compound  symmetry  system  experiment  theory  remark  result
LaCoAl4  Cmcm  -  LaCoAl4 (Pmma): volume = 18.40 Å³/atom (diffraction)  r2SCAN  -  volume 18 Å³/atom
YFeGa  P4/nmm, No. 129  under biaxial strain of +1% in the (110) plane  -  r2SCAN  -  reflectance at 589 nm 47.70 %; refractive index at 589 nm 2.585; extinction coefficient at 589 nm 2.630; refractive index at 193 nm 1.548; extinction coefficient at 193 nm 1.903
carbon dioxide  Pbcn, No. 60  at a pressure of 2 GPa  -  HSE06+D3  doubtful: two programs disagree under rVV10  change in volume -15.56 %
Cd4Be3S6Se  R3m, No. 160  -  -  r2SCAN  -  formation energy -0.8 eV/atom
Ca3Mg2Ge4  C2/m, No. 12  -  -  SevenNet-0 (machine-learned potential)  -  volume 24 Å³/atom
hexagonal dilithium peroxide  P63/mmc, No. 194  ε_[1-100] = -1.5%, uniaxial  -  PBEsol  -  onset of strong absorption (10 per μm) 4.157 eV; reflectance at 589 nm 11.00 %; refractive index at 589 nm 1.991; extinction coefficient at 589 nm 0.038; refractive index at 193 nm 1.827; extinction coefficient at 193 nm 0.016
Ba2Mg2PBiO  Cm  -  -  r²SCAN0  -  computed band gap 2.2 eV
Li2ThBi2  P-3m1, No. 164  -  -  r2SCAN  -  hole mass (harmonic mean over directions) 0.292 m_e
CaSnTe2  P4/mmm, No. 123  -  -  vdW-DF-cx  doubtful: the differences between the cells may be largely numerical noise or rounding  shear modulus (Hill average) 21.31 GPa; Young's modulus (Hill average) 54.18 GPa; elastic constant C11 73.86 GPa; elastic constant C12 41.28 GPa; elastic constant C13 4.82 GPa; elastic constant C33 105.9 GPa
Pt  R-3m  +1% biaxial strain in the (0001) plane  -  MS2  -  density of states within about 0.2 eV of the Fermi level 1.866 states/eV per atom; mean Fermi velocity 3.407 10⁵ m/s
manganese dibromide  P4/nbm, No. 125  -  -  HSE06  -  hole mass (harmonic mean over directions) 1.172 m_e
Zr6AuSn  Pm-3  -  -  r²SCAN+rVV10  -  computed band gap 0.0 eV